With MS0, we obtain for BaPdGe3 [I4mm] (-3% uniaxial strain along [110]) a density of states within about 0.2 eV of the Fermi level of 0.362 states/eV per atom, an energy relative to the unstrained cell of 5.158 meV/atom and a uniaxial stress, positive in tension of -3.110 GPa. As measured, GdRbO2 (R-3m) has a volume of 17.79 Å³/atom (diffraction). With r2SCAN, we obtain for rhombohedral GdRbO2 [R-3m] a volume of 20.4 Å³/atom. With r2SCAN+rVV10+SOC, we obtain for SrAuZnSi2 [F222] a calculated band gap of 0.00 eV. With r2SCAN, we obtain for monoclinic Mg2ZrO4 [C2/m] an energy of formation of -3.21 eV/atom.